Computed values

Q: What does r2SCAN meta-GGA give for Ni2TaAl (space group Fm-3m)?
A: The G is 67 GPa and the Young's modulus of elasticity is 181 GPa.

Q: What does diffusion Monte Carlo on cohesion (with LDA's fixed nodes, against r2SCAN) give for barytocalcite BaC2CaO6?
A: The change in cohesive energy on going from DFT to diffusion QMC is -0.08 eV per atom.

Task: estimate the r2SCAN+rVV10 result for BiRbSe2 (space group R-3m, No. 166).
Answer: G 22 GPa and Young's modulus of elasticity 54 GPa

Task: estimate the r2SCAN meta-GGA result for the (10-12) S3Sc2Y surface (space group P-3m1, No. 164).
Answer: work function φ 2.60 eV

Task: estimate the r2SCAN meta-GGA result for BaO12Si4Sr3 (space group C2, No. 5).
Answer: volume per atom 14.1 Å^3/atom

Q: What does HSE06 hybrid DFT give for Cl6Rb2Sn (space group Fm-3m, No. 225)?
A: The calculated band gap Eg is 3.80 eV.
As measured, it has an optical gap of 4.42 eV (powder, diffuse reflectance).

Task: estimate the r2SCAN meta-GGA result for SiSnV6 (space group Pm-3, No. 200).
Answer: calculated band gap Eg 0.00 eV

Q: What does r2SCAN meta-GGA give for Ca4N2ClF (space group R-3m)?
A: The compression modulus is 69 GPa.

Task: estimate the r2SCAN meta-GGA result for Mn4C (space group Pm-3m).
Answer: G 94 GPa and Young's modulus of elasticity 216 GPa

Task: estimate the r2SCAN+U result for Cs2CoSiO4 (space group Cmc21).
Answer: ΔHf -2.26 eV per atom

Task: estimate the r2SCAN+U+rVV10 result for Ba8CuMo3O24Y4 (space group I4/mmm, No. 139).
Answer: net spin moment 0.00 Bohr magnetons per atom

Task: estimate the r2SCAN meta-GGA result for CsInH4 (space group I41/amd).
Answer: ΔHf -0.15 eV per atom

Q: What does r2SCAN meta-GGA give for CaMn2Ge2 (space group I4/mmm)?
A: The maximum atomic magnetic moment μ_max is 3.68 Bohr magnetons, the spontaneous magnetization is 0.00 T, the absolute spin polarisation at the Fermi level is 0.00 % and the E(lowest non-FM order) − E(FM) is -186.1 meV per magnetic atom.
In the lab, CaMn2Ge2 (I4/mmm) shows an ordered moment of 2.67 μB (for Mn, 2 K, neutron powder diffraction).

Task: estimate the r2SCAN meta-GGA result for BaO4Ru (space group I4_1/a, No. 88).
Answer: maximum atomic magnetic moment μ_max 0.80 Bohr magnetons, spontaneous magnetization 0.00 T and E(lowest non-FM order) − E(FM) -6 meV per magnetic atom

Task: estimate the r2SCAN+rVV10 result for the (110) AgHgSbSe2 surface (space group P2_1/m, No. 11) (remark: perhaps lowered by a distortion).
Answer: surface formation energy 0.23 J/m²

Q: What does r2SCAN meta-GGA give for C2HfTi (space group I4_1/amd, No. 141)?
A: The net spin moment is 0.00 Bohr magnetons per atom.

Task: estimate the PBEsol+DMFT at 600 K with a fixed double counting result for B6Fe5 (space group Cmmm, No. 65).
Answer: magnetic-ion share of the DMFT DOS at the gap edge where that share is smaller (0 if gapless or if a wide band sets the gap) 0.00 %

Q: What does r2SCAN+rVV10 give for S2TeY2 (space group Immm, No. 71)?
A: The ρ_calc is 4.11 g/cm3, the E_hull (compound itself excluded from the hull) is 15 meV atom⁻¹ and the E_coh is 5.63 eV per atom.

Task: estimate the r2SCAN meta-GGA result for Ga4La3Ni4 (space group I-43m, No. 217).
Answer: volume per atom 18.9 Å^3/atom

Task: estimate the the relaxation of a second structure type (r2SCAN) result for GeNiPd (space group P4/nmm, No. 129).
Answer: calculated Kohn–Sham gap change on transformation to the half-Heusler phase 0.00 eV and ΔV/V_initial (initial phase → half-Heusler) 10.5 %

Task: estimate the a learned potential, quasi-harmonic to first order, on a structure that the potential relaxed and DFT didn't result for AgZn2GaSe4 (space group I-42m).
Answer: αL (directional avg., 300 K, ML potential) 6.7 ×10⁻⁶ K⁻¹, mean αL (ML potential, 300–1000 K) 7.2 ×10⁻⁶ K⁻¹, Grüneisen parameter γ at 300 K (MLIP) 0.79, (∂P/∂T)_V at 300 K from a machine-learned interatomic potential 1.32 MPa/K, linear thermal expansion coefficient along the a axis at 300 K from a machine-learning potential 8.8 ×10⁻⁶ K⁻¹ and linear thermal expansion coefficient along the b axis at 300 K from a machine-learned potential 8.8 ×10⁻⁶ K⁻¹

Q: What does r2SCAN meta-GGA give for MgS14Sc6Si2 (space group P3, No. 143)?
A: The G is 39 GPa and the Young's modulus of elasticity is 98 GPa.

Task: estimate the r2SCAN meta-GGA result for the (114) surface of La3Ni2B2N3 (space group I4/mmm) (no spin).
Answer: work function φ 2.19 eV

Q: What does r2SCAN+U give for FeO6SbTi (space group P4_2nm, No. 102)?
A: The calculated band gap Eg is 2.16 eV.